* hexagonal Sn<sub>3</sub>Co<sub>2</sub>RuSc<sub>3</sub>(10-10) surface (P-62m), 19.2 Å film: vdW-DF2 N(E) within ~0.2 eV of E<sub>F</sub> 0.699 states/eV per atom, spin polarization near the Fermi level -1.57 %, largest atomic spin magnetic moment 0.365 Bohr magnetons
* monoclinic AgNb<sub>5</sub> (P2/m): optB88-vdW N(E) within ~0.4 eV of E<sub>F</sub> 0.977 states/eV per atom
* tetragonal Zn<sub>6</sub>AuMn (P4/mmm), Ag<sub>Zn</sub> (next to 4 Mn and 8 Zn), 16.7% Ag: r2SCAN meta-GGA N(E) within ~0.4 eV of E<sub>F</sub> 0.306 states/eV per atom, spin polarization near the Fermi level -28.19 %, net spin magnetization integrated over the cell 3.742 Bohr magnetons, largest atomic spin magnetic moment 3.784 Bohr magnetons
* monoclinic tin sesquisulfide (Sn<sub>2</sub>S<sub>3</sub>) (P2<sub>1</sub>/m), sheet, 2 layers: r2SCAN+rVV10 electron affinity 4.7 eV; vs experimental value: Sn2S3 (Pnma): electron affinity = 3.56 eV (single crystal, 300 K, XPS and IPES)
* monoclinic Nb<sub>4</sub>Ti<sub>4</sub>Si<sub>5</sub>Ge<sub>3</sub> (Pm), neutral v<sub>Ge</sub> (site 2 of 3), 32-atom cell: r2SCAN meta-GGA average outward breathing displacement of the defect's nearest neighbours -0.082 Å, largest atomic shift in the host crystal 0.317 Å
* monoclinic In<sub>3</sub>Ag<sub>2</sub> (C2/m): r2SCAN meta-GGA V/N 22 Å3/atom
* orthorhombic Al<sub>9</sub>W<sub>2</sub>Ti (Fmmm): DFT-LDA V/N 15 Å3/atom
* Pt2Ge (P31m), Ru substituting for Pt (11-fold site), 1 in 18: BEEF-vdW N(E) within ~0.4 eV of E<sub>F</sub> 0.334 states/eV per atom
* ZrMnP (Pnma), (010) surface, 3.6 Å film: PBEsol+DMFT largest long-lived d-shell local moment in the paramagnetic state 2.275 Bohr magnetons, maximum instantaneous local moment of a d shell 2.817 Bohr magnetons
* 2H-SnS2 (P-3m1), V substituting for Sn, 1 in 9: r2SCAN+D3(BJ) calculated energy of the lowest unoccupied state relative to the highest occupied state 0.000 eV
* tetragonal Al<sub>2</sub>Cu<sub>2</sub>Ca(100) surface (P4/nmm), 6.2 Å film: HSE06 hybrid DFT work function φ 3.7 eV
* hexagonal tantalum arsenide (TaAs) (P6<sub>3</sub>/mmc), (11-20)-oriented surface, 10.0 Å film: r2SCAN meta-GGA mean nearest-neighbor separation 2.553 Å, geometric slab thickness excluding atomic radii 8.898 Å, shortest nearest-neighbor distance 2.455 Å
* MAX-phase GaTa<sub>2</sub>C, Bi<sub>Ta</sub>, 1 in 16: optB88-vdW (remark: doubtful: it includes the strain energy of another functional's geometry) substitutional energy 5.1 eV
* Cd5HgS5Se (Pm): r2SCAN meta-GGA V/N 26 Å3/atom
* orthorhombic Ni<sub>12</sub>Pt<sub>2</sub>MoCr (Cmmm): HSE06 hybrid DFT (remark: doubtful: it includes the strain energy of another functional's geometry) E<sub>form</sub> 0.0 eV/atom
* orthorhombic Al<sub>2</sub>PdTi<sub>3</sub>(100) surface (Cmmm), 5.7 Å film: DFT (PBEsol) work function φ 4.0 eV
* tetragonal AgCaF<sub>4</sub>(001) surface (I4<sub>1</sub>/a), 10.1 Å film: HSE06 hybrid DFT calculated electronic band gap 0.0 eV
* UGa3 (Pm-3m), neutral B interstitial, 32-atom cell, U-rich: HSE06 hybrid DFT (remark: doubtful: it includes the strain energy of another functional's geometry) E<sub>form</sub> 2.0 eV
* rhombohedral Al<sub>2</sub>InB<sub>2</sub>As<sub>5</sub> (R3m): DFT (PBEsol) V/N 20 Å3/atom
* rhombohedral calcium stannate (CaSnO<sub>3</sub>) (R-3): HSE06 hybrid DFT calculated largest E<sub>g</sub> near the Fermi energy 4.850 eV, calculated energy of the lowest unoccupied state relative to the highest occupied state 4.850 eV; vs experimental value: band gap = 4.4 eV (powder, optical absorption)
* BiSb3Te6 (P21/m), (010) surface, 4.3 Å film: HSE06 hybrid DFT ionization potential 5.3 eV
* Hf4Zr4Ir4Co3Ni (P-43m): SevenNet-l3i5 (machine-learned potential) (remark: not the ground state) E<sub>form</sub> -0.6 eV/atom
* orthorhombic SnAg<sub>2</sub>S<sub>2</sub>Te (Cmc2<sub>1</sub>): GAM hole effective mass (harmonic mean over directions) 0.280 m_0
* Ag3Zn4Al2 (C2/m), Cu substituting for Ag (next to 2 Ag, 4 Al and 6 Zn), 1 in 12: rev-vdW-DF2 N(E) within ~0.4 eV of E<sub>F</sub> 0.283 states/eV per atom